With GGA-PBE, we obtain for the (110) surface of HfTiSi4 (F222) (8.5 Å film) a DOS within ~0.2 eV of E_F of 0.611 states/eV per atom.
Calculations on zinc at the copper position (Zn_Cu) (site 3 of 3) in PtCu₃Sn₄ (P2/m) (8.33% Zn) with r2SCAN+SOC yield a DOS within ~0.4 eV of E_F of 0.354 states/eV per atom.
With r²SCAN, we obtain for a neutral vacancy on the silver sublattice (V_Ag) in delafossite AgAlO₂ (R3̄m) (28-atom cell) a total spin moment per cell of 1 μB and a largest single-site spin moment (m_max) of 0.096 μB.
With GGA-PBEsol, we obtain for MnCoNi₂B₂ (Fmm2) a heat of formation of -0.3 eV/atom.
Calculations on Ta2WRu (P4/mmm) with WC yield a DOS within ~0.2 eV of E_F of 0.430 states/eV per atom and a ⟨v_F⟩ of 3.841 10⁵ m/s.
Calculations on a neutral Se-on-S antisite in In2Ga2SSe3 (P3m1) (under +1% of biaxial strain in the (0001) plane (on the ordered crystal's own axes), 32-atom cell) with HSE06@PBE yield a computed largest spacing between adjacent energy levels near the Fermi level of 0.788 eV and a computed energy of the lowest unoccupied state relative to the highest occupied state of 0.788 eV.
Calculations on neutral interstitial hydrogen (Hᵢ) in ThOSe (P4/nmm) (24-atom cell) with GGA-PBEsol yield a computed largest spacing between adjacent energy levels near the Fermi level of 0.642 eV and a computed energy of the lowest unoccupied state relative to the highest occupied state of 0.000 eV. Experimentally, undoped ThOSe (P4/nmm) has a band gap of 1.65 eV (single crystal, single-crystal optical absorption).
With PET-OMAD-S (machine-learned potential), we obtain for the (001) surface of PdSe2 (Pa-3) (9.3 Å film) an E_surf of 0.3 J/m^2.
With GGA-PBE, we obtain for a neutral Sn vacancy in SnSiO4 (I41/amd) (36-atom cell) a total spin moment per cell of 4 μB and a largest single-site spin moment (m_max) of 0.456 μB.
Calculations on WVO₄ (Pmn2₁) with SCAN (remark: doubtful: it includes the strain energy of another functional's geometry) yield a heat of formation of -2.4 eV/atom.
Calculations on Na₂Zn₂AsSb (P4mm) with SevenNet-0 (machine-learned potential) yield an elastic stiffness constant C44 of 11.55 GPa.
With GGA-PBEsol, we obtain for a neutral In vacancy (site 1 of 3) in In3AlO6 (R3) (40-atom cell) an average outward displacement of the defect's nearest neighbors of 0.163 angstrom and a largest atomic shift in the host crystal of 0.197 angstrom.
Calculations on La₂GeI₂ (C2/m) with PBE+D3(BJ) yield a mean atomic volume of 37 Å³/atom. Experiment gives La2GeI2 (P-3m1) a volume of 37.29 Å³/atom (diffraction).
With WC, we obtain for ScBiO₂S (Cmcm) (remark: doubtful: it includes the strain energy of another functional's geometry) a heat of formation of -2.0 eV/atom.
Calculations on a neutral vacancy on the tungsten sublattice (V_W) in NbWMo₂ (Cmm2) (36-atom cell, from the pure elements) with GGA-PBE yield an energy of formation of 3.8 eV.
Calculations on a neutral vacancy on the oxygen sublattice (V_O) (site 2 of 3) in Mg₅ZnO₆ (P31m) (36-atom cell) with r²SCAN yield an average outward displacement of the defect's nearest neighbors of 0.004 angstrom and a largest atomic shift in the host crystal of 0.021 angstrom.